DFT results

1. cubic MgCu26 (space group Fm-3m): r2SCAN net magnetic moment μ 0.00 Bohr magnetons per atom
2. cubic LiRhIn2(111) surface (space group Fm-3m): r2SCAN+rVV10 WF 3.65 eV
3. tetragonal LaOs4B4(110) surface (space group P42/n): r2SCAN+rVV10 surface formation energy 2.57 J/m²
4. cubic Cu26Sb (space group Fm-3m): r2SCAN ΔEf 0.02 eV/atom
5. hexagonal rhenium diboride(10-10) surface: r2SCAN+rVV10 surface formation energy 3.73 J/m²
6. rhombohedral Ba2AgO2Cl (space group R-3m): r2SCAN+rVV10 compression modulus 50 GPa
7. AlSi31 (space group I-43m), (100) surface: r2SCAN surface formation energy 1.47 J/m²
8. inverse perovskite Ba3PbO: r2SCAN+rVV10 ρ_calc 6.50 g/cm^3, energy above the convex hull of competing phases -66 meV/atom, cohesive energy per atom 4.17 eV/atom, DOS at EF 0.02 per eV per atom
9. tetragonal Ce2SbTe (space group P4/mmm): r2SCAN+rVV10 ρ_calc 6.61 g/cm^3, energy above the convex hull of competing phases 0 meV/atom, cohesive energy per atom 5.06 eV/atom, DOS at EF 0.62 per eV per atom
10. tetragonal ThMg2Ge2 (space group P4/mmm): r2SCAN ρ_calc 6.60 g/cm^3, energy above the convex hull of competing phases 49 meV/atom, cohesive energy per atom 3.95 eV/atom, DOS at EF 0.32 per eV per atom
11. ZrAu2Zn (space group Fm-3m), (110) surface: r2SCAN+rVV10 surface formation energy 1.66 J/m²
12. zinc-blende InP (space group F-43m), interstitial S: the study of a defect (r2SCAN, against HSE06's band edges) defect formation energy E_f (EF at midgap, most favorable chemical potentials) 2.04 eV
13. monoclinic Na7Lu8PdS16 (space group C2/m): HSE06 atomic volume 21.6 Å³/atom
14. monoclinic YTa3O9 (space group P21/m), neutral point defect V(O), O-rich limit: r2SCAN E_form 6.45 eV
15. cubic ScAu (space group Pm-3m): r2SCAN ρ_calc 10.37 g/cm^3, energy above the convex hull of competing phases -51 meV/atom, cohesive energy per atom 4.58 eV/atom, DOS at EF 0.59 per eV per atom
16. monoclinic gallium oxide: r2SCAN shear modulus G 80 GPa, Young's modulus (Y) 208 GPa; vs measured: shear modulus 88 GPa (β, Voigt average from measured single-crystal stiffnesses), Young's modulus 209.3 GPa (single crystal, resonant ultrasound spectroscopy)
17. orthorhombic osmium diboride: r2SCAN+rVV10 ΔEf -0.23 eV/atom
18. tetragonal Ta2OsB2 (space group P4/mnc): r2SCAN+rVV10 computed electronic band gap 0.00 eV
19. CdZn3Se4 (space group P-43m), Li on Cd's site: the study of a defect (r2SCAN, against HSE06's band edges, with one trapped carrier's self-interaction removed) defect formation energy E_f (EF at midgap, most favorable chemical potentials) 0.05 eV
20. monoclinic Zr2ON2 (space group C2/m), point defect C(N): the study of a defect (r2SCAN, against HSE06's band edges) acceptor-related photoluminescence band maximum ħω_max 0.93 eV, defect formation energy E_f (EF at midgap, most favorable chemical potentials) 3.00 eV
21. trigonal SrAlGeH(01-11) surface (space group P3m1): r2SCAN+rVV10 (remark: may be polar) surface formation energy 1.04 J/m²
22. Si (silicon), (110) surface plane: r2SCAN surface formation energy 1.73 J/m²; vs measured: surface energy 1.81 J/m² (single crystal, (110) face, double cantilever beam)
23. cubic LiSc2Ru(111) surface (space group Fm-3m): r2SCAN WF 2.82 eV
24. cubic HfCu2Zn(211) surface (space group Fm-3m): r2SCAN+rVV10 WF 4.23 eV